DFT results

hexagonal Ga3Hf5 (P6_3/mcm) by DFT (PBE) → cell length a 8.024 Å, length of lattice vector c 5.713 Å; vs experiment: a = 7.962, c = 5.677 Å (diffraction)
Al3As2Sb (P3m1), Sn substituting for As (site 1 of 2), 1 in 8 by DFT (PBE) → cell length a 4.186 Å, length of lattice vector c 10.38 Å, avg. dopant–NN distance (4 neighbors) 2.637 Å, relative variation of the volume per atom 2.141 %
Se6Sn2Ti, sheet by DFT (PBEsol) → cell length a 3.656 Å, unit-cell edge length b 19.71 Å, vertical height h between the lowest and highest atoms 3.227 Å
orthorhombic MoW5 (Cmmm) by DFT (PBE) → cell length a 3.178 Å, unit-cell edge length b 4.501 Å, length of lattice vector c 13.47 Å, mass per unit volume 17.50 g/cc, mean NN distance 2.748 Å, separation of the closest pair of atoms 2.743 Å
orthorhombic Nb2P3Ta (Fdd2), substitutional Zr on the Ta site, 16.7% Zr doping by DFT (r2SCAN) → cell length a 4.724 Å, unit-cell edge length b 14.17 Å, length of lattice vector c 11.49 Å, avg. dopant–NN distance (6 neighbors) 2.594 Å, relative variation of the volume per atom 1.021 %
monoclinic Al4As3InSb2 (Cm) by DFT (PBEsol) → cell length a 7.292 Å, unit-cell edge length b 4.216 Å, length of lattice vector c 17.38 Å, mass per unit volume 4.337 g/cc, mean NN distance 2.537 Å, nearest-neighbor distance averaged over In atoms 2.606 Å
orthorhombic PdSe2 (Pbca), substitutional Bi on the Se site, 1/16 substitution by r2SCAN+rVV10 → cell length a 6.240 Å, unit-cell edge length b 6.240 Å, length of lattice vector c 6.240 Å, avg. dopant–NN distance (4 neighbors) 2.704 Å, relative variation of the volume per atom 1.672 %
orthorhombic O5SnW (Pmma), substitutional H on the O site (site 1 of 5), 10% H doping by rev-vdW-DF2 → cell length a 3.870 Å, unit-cell edge length b 3.644 Å, avg. dopant–NN distance (2 neighbors) 1.954 Å
triclinic K5Te3 (P-1), substitutional P on the Te site (10-fold site), 1/12 substitution by DFT (PBE) → cell length a 6.587 Å, unit-cell edge length b 10.33 Å, length of lattice vector c 10.21 Å, avg. dopant–NN distance (10 neighbors) 3.781 Å, relative variation of the volume per atom -0.629 %
trigonal Pt2Rh (P-3m1) by DFT (PBE) → cell length a 2.778 Å, length of lattice vector c 6.785 Å, mass per unit volume 18.06 g/cc, mean NN distance 2.743 Å, separation of the closest pair of atoms 2.743 Å
orthorhombic ordered Zr0.5Ti0.5Si (Pmn2_1) by DFT (PBE) → cell length a 3.727 Å, unit-cell edge length b 6.772 Å, length of lattice vector c 5.184 Å
cubic ordered CdSe0.75S0.25 (P-43m), substitutional In on the Cd site, 1/16 substitution by DFT (r2SCAN) → cell length a 6.096 Å, avg. dopant–NN distance (4 neighbors) 2.622 Å, relative variation of the volume per atom 1.107 %